tetragonal SrMoO4
functional: DFT-LDA
electronic dielectric constant: 3.88

PbF2 [Fm-3m], on the r2SCAN+rVV10 structure
functional: r2SCAN meta-GGA
electronic dielectric constant: 3.19
lab value: electronic permittivity 2.9 (fluorite, approximate value)

zinc blende ZnS [F-43m, cubic], single point on the r2SCAN geometry
functional: r2SCAN with independent particles and HSE06's gap
electronic dielectric constant: 5.22
lab value: electronic permittivity 5.07 (zincblende)

LiZnPO4 [Cc, monoclinic], structure relaxed with r2SCAN+rVV10
functional: r2SCAN meta-GGA
electronic dielectric constant: 2.59

scheelite-type BaWO4
functional: HSE06 hybrid DFT
electronic dielectric constant: 3.12

ZrO2 [P42/nmc]
functional: B3LYP
electronic dielectric constant: 4.73
lab value: electronic permittivity 4.9 (tetragonal, orientation average)

terbium iron oxide (TbFeO3) [Pnma, orthorhombic]
functional: PBE+U
electronic dielectric constant: 6.31
lab value: electronic permittivity 4.81 (orthorhombic perovskite, single crystal, along c, 300 K, infrared reflectivity fit)

yttrium aluminum oxide (YAlO3) [Pnma, orthorhombic]
functional: HSE06+D3
electronic dielectric constant: 3.71
lab value: electronic permittivity 3.677 (orthorhombic distorted perovskite (Pbnm), single crystal, along a, 300 K, spectroscopic ellipsometry)

rock-salt CsF [Fm-3m], on the r2SCAN structure
functional: r2SCAN with independent particles and G0W0's gap
electronic dielectric constant: 2.15
lab value: electronic permittivity 2.17 (square of refractive index, labelled sodium D line)

clinopyroxene CaFeSi2O6
functional: B3LYP
electronic dielectric constant: 2.98

BaLa2ZnO5 [I4/mcm]
functional: PBE0
electronic dielectric constant: 4.14

rock salt PbTe
functional: HSEsol
electronic dielectric constant: 23.9
lab value: electronic permittivity 33 (approximate value)